PbSn₂S₁₃ (space group Cm, No. 8) by r2SCAN+rVV10 => volume per atom 24.8 Å³ per atom
CrMoOF₄ (space group P1̄, No. 2) by r2SCAN+U => volume per atom 12.0 Å³ per atom
Hf₂NiZn (space group Fm3̄m, No. 225) by r2SCAN meta-GGA => volume per atom 16.9 Å³ per atom
Ba₄Cu₃MnO₈ (space group P4₂/mmc, No. 131) by r2SCAN+U => volume per atom 15.4 Å³ per atom
AgBi₂FeS₅ (space group P2/m, No. 10) by r2SCAN meta-GGA => volume per atom 24.5 Å³ per atom
KPN₂ (space group I4̄2d, No. 122) by r2SCAN meta-GGA => volume per atom 12.4 Å³ per atom
CsFeTiO4 (space group P63) by r2SCAN+U => volume per atom 19.2 Å³ per atom
Hf₆Ta₂Ni₂Al₉ (space group P6̄m2, No. 187) by r2SCAN meta-GGA => volume per atom 16.6 Å³ per atom
FeVN2 (space group P63/mmc) by r2SCAN meta-GGA => volume per atom 8.5 Å³ per atom
CsNb3S6 (space group P63/mcm) by r2SCAN meta-GGA => volume per atom 26.4 Å³ per atom
Gd₃Ni₂ (space group R3̄, No. 148) by r2SCAN meta-GGA => volume per atom 22.9 Å³ per atom [expt.: Gd3Ni2 (C2/m): volume 23.18 Å³/atom (293 K, diffraction)]
CeHfCo₆B₄ (space group P6/mmm, No. 191), spin polarisation off by r2SCAN meta-GGA => volume per atom 10.5 Å³ per atom
Cs₃Mn₂Cl₉ (space group Cm, No. 8) by r2SCAN+U+rVV10 => volume per atom 28.4 Å³ per atom
hexagonal Ge2Sb2Te5 (space group P-3m1) by rev-vdW-DF2 => volume per atom 30.7 Å³ per atom
Cs₂CoO₃ (space group C2/m, No. 12) by r2SCAN+U => volume per atom 24.2 Å³ per atom
Ni(OH)Cl (space group R3m, No. 160) by DFT (PBE) => volume per atom 13.5 Å³ per atom
ZnAl2Se4 (space group I-42m) by r2SCAN meta-GGA => volume per atom 24.0 Å³ per atom [expt.: ZnAl2Se4 (I-4): volume 23.58 Å³/atom (diffraction)]
RbAlH₄ (space group I4₁/amd, No. 141) by r2SCAN meta-GGA => volume per atom 16.7 Å³ per atom
TaNiTe (space group P2₁/m, No. 11) by r2SCAN+rVV10 => volume per atom 19.7 Å³ per atom
NaSbTeSe (space group Pm, No. 6) by r2SCAN meta-GGA => volume per atom 30.7 Å³ per atom
Cs₂AgMnCl₆ (space group Fm3̄m, No. 225) by r2SCAN+U+rVV10 => volume per atom 26.3 Å³ per atom
BiScSe3 (space group P2/m) by r2SCAN+rVV10 => volume per atom 26.6 Å³ per atom
TaMo₃Be₈ (space group P3m1, No. 156) by r2SCAN meta-GGA => volume per atom 10.6 Å³ per atom
NaMnAs (space group P4/nmm, No. 129) by r2SCAN meta-GGA => volume per atom 20.5 Å³ per atom [expt.: volume 20.87 Å³/atom (diffraction)]
EuBiO₂Br₂ (space group P4mm, No. 99) by r2SCAN+rVV10 => volume per atom 20.4 Å³ per atom
marcasite-type ruthenium ditelluride (space group Pnnm, No. 58) by r2SCAN meta-GGA => volume per atom 23.1 Å³ per atom [expt.: volume 22.66 Å³/atom (diffraction)]
orthorhombic perovskite strontium hafnate (space group Pnma, No. 62) by r2SCANh => volume per atom 13.6 Å³ per atom
double perovskite Ca₂NiOsO₆ by r2SCAN meta-GGA => volume per atom 11.2 Å³ per atom
TlSbTeSe (space group P2₁/m, No. 11) by r2SCAN+rVV10 => volume per atom 30.4 Å³ per atom
Fe₂GeO₅ (space group P1, No. 1) by r2SCAN+U => volume per atom 10.2 Å³ per atom
CaMgSc₂O₅ (space group Cmcm, No. 63) by DFT (PBE) => volume per atom 11.6 Å³ per atom
Li₃CoO₂(O₂)₂ (space group R3̄m, No. 166) by r2SCAN+U => volume per atom 8.4 Å³ per atom